DFT results

A (001) film of KMnO4 (about 11 Å thick) was studied in HISS, where its ionization potential equals 9.3 eV.
A neutral S antisite on the Se site (site 5 of 5) in a sheet of Sn4TiS5Se5 (30-atom host supercell) was studied in r²SCAN+D3(BJ)-ATM, where its ionization potential equals 6.4 eV.
tetragonal FeCa4O5 (001) (space group I4/m) (t_film = 9.4 Å) was studied in HSE06, where its ionization potential equals 3.3 eV.
Within LDA, hexagonal SrLiP (11-20) (space group P-6m2) (t_film = 10.6 Å) is found to have an ionization potential of 3.3 eV.
trigonal SnInYBr6 (11-20) (space group P312) (t_film = 11.1 Å) was studied in HSE06, where its ionization potential equals 6.4 eV.
Within HISS, triclinic WCuO4 (110) (t_film = 10.3 Å) (remark: not the ground state; doubtful: this k-mesh is coarse for a metal) is found to have an ionization potential of 8.7 eV.
Within HISS, the (100) surface of KCd2F5 (space group Immm) (5.2 Å film) is found to have an ionization potential of 8.8 eV.
monoclinic ScY2LaO6 (010) (space group Cm) (t_film = 3.7 Å) was studied in HSE06, where its ionization potential equals 5.5 eV.
Within r²SCAN+D3(BJ)-ATM, monoclinic BiAlCa2O6 (010) (space group P2_1/c) (t_film = 11.1 Å) is found to have an ionization potential of 6.1 eV.
Within rVV10, a sheet of Ca2MnI6 (space group R-3) (1 layer) is found to have an ionization potential of 6.1 eV.
When TiSrO3 (cubic perovskite, Pm-3m) is measured, the ionisation energy is 7.5 eV ((001) face, photoelectron spectroscopy). monoclinic TiSrO3 (100) (space group P2_1/m) (t_film = 10.8 Å) was studied in PBEsol, where its ionization potential equals 5.6 eV.
Within HSE12, the (100) surface of TiSiO4 (space group P-421m) (8.7 Å film) is found to have an ionization potential of 9.2 eV.
hexagonal SnCsSb (11-20) (space group P6_3mc) (t_film = 6.7 Å) was studied in WC, where its ionization potential equals 2.5 eV.
Within r²SCAN+D3(BJ), a freestanding sheet of monoclinic Sn2HfS4Se2 (space group C2/m) (1-layer) is found to have an ionization potential of 6.3 eV.
Within SOGGA, monoclinic Al2Ga3Sb5 (100) (space group C2) (t_film = 4.8 Å) is found to have an ionization potential of 4.4 eV.
Within HSE06, orthorhombic YbBr2 (010) (space group Pnnm) (t_film = 10.2 Å) (remark: 4f levels left out) is found to have an ionization potential of 8.2 eV.
Within N12, orthorhombic Cu2GeS3 (100) (space group Imm2) (t_film = 5.6 Å) is found to have an ionization potential of 5.0 eV.
The (101) surface of GdNbO4 (space group I41/a) (14.2 Å film) was studied in HISS, where its ionization potential equals 6.9 eV.
A (11-20) film of FrLuSe2 (about 8 Å thick (on the ordered crystal's own axes), with Rb for the outermost Fr) was studied in HSE06, where its ionization potential equals 4.9 eV.
rhombohedral ZnSrO2 (11-20) (space group R-3m) (t_film = 3.8 Å) was studied in r2SCAN, where its ionization potential equals 5.4 eV.
The (100) surface of In4GaAs2Sb3 (space group Imm2) (4.4 Å film) was studied in r2SCAN, where its ionization potential equals 5.0 eV.
Within PBEsol, a (010)-oriented film of AlAgTe2 (film thickness ~9 Å, {110}-oriented with respect to the parent cubic axes, Se in place of the outermost Te) is found to have an ionization potential of 5.4 eV.
A freestanding sheet of orthorhombic GeSSe (space group Pmm2) (thickness of 3 layers) was studied in MS1 (remark: doubtful: the smearing may have much effect on the result), where its ionization potential equals 4.1 eV.
Within HSE06, orthorhombic TiHfSi2O8 (010) (space group Immm) (t_film = 9.4 Å) is found to have an ionization potential of 8.6 eV.